Experimentally, SrS (Fm-3m) has a volume of 27.14 Å³/atom (diffraction). With GGA-PBEsol, we obtain for rock-salt SrS in Fm-3m a cell volume per atom of 26.6 Å^3/atom.
Measurements on unstrained ZrW2 (Fd-3m) find a volume of 18.40 Å³/atom (diffraction). Calculations on ZrW2 in Fd-3m (+0.5% biaxial strain in the (110) plane) with MACE-MPA-0 (machine-learned potential) yield a cell volume per atom of 18.9 Å^3/atom.
Calculations on B2 SiRu with GGA-PBEsol yield a cell volume per atom of 12.3 Å^3/atom.
With PET-MAD-S 1.6 (machine-learned potential), we obtain for Al1 B1 N1 P1 in #156 (+2.4% biaxial strain in the (0001) plane) a cell volume per atom of 12.0 Å^3/atom.
Experiment gives Na1 Sb1 Zn1 (P4/nmm) a volume of 24.61 Å³/atom (diffraction). Calculations on Na1 Sb1 Zn1 in #129 with optB86b-vdW yield a cell volume per atom of 24.3 Å^3/atom.
Experimentally, MgGeO3 (R-3) at ambient pressure has a volume of 9.67 Å³/atom (diffraction). Calculations on ilmenite-type MgGeO$_{3}$ (at 8 GPa) with PET-OMAD-S (machine-learned potential) yield a cell volume per atom of 9.4 Å^3/atom.
Calculations on Hg4Se3S in P-43m with Stillinger-Weber (force field) yield a cell volume per atom of 27.4 Å^3/atom.
Calculations on C2 Si1 Zr1 in #160 with PET-MAD-S 1.6+D3(BJ) (machine-learned potential) yield a cell volume per atom of 13.3 Å^3/atom.